DFT results

1. TaIrTe [#216]: r²SCAN net magnetization 0.00 Bohr magnetons per atom
2. RbCrF3 [I4/mcm]: GGA-PBE E_f -2.48 eV atom⁻¹
3. NaK3O2 [#115]: DD-r²SCANH theoretical E_g 4.63 eV
4. NiBO3 [#148]: r²SCAN net magnetization 0.20 Bohr magnetons per atom
5. Cu2ZrSi2 [#139]: r²SCAN E_f -0.50 eV atom⁻¹
6. Mg3Y [#221]: r²SCAN E_f -0.07 eV atom⁻¹
7. YbBr2 [#62]: r²SCAN+rVV10 net magnetization 0.00 Bohr magnetons per atom
8. Ni3Ti [#166]: r²SCAN calculated density 8.16 g/cm³, cohesion energy 5.12 eV atom⁻¹, density of states at the Fermi level 0.21 per eV per atom
9. NbLaO4 [#88]: GGA-PBEsol net magnetization 0.00 Bohr magnetons per atom
10. MnAc2PoO6 [#225]: PBE+U theoretical E_g 0.45 eV
11. perovskite SrGeO3: r²SCANh theoretical E_g 1.98 eV; vs measured: band gap = 2.7 eV (cubic perovskite)
12. NbTeICl2 [#13]: HSE theoretical smallest direct gap 1.69 eV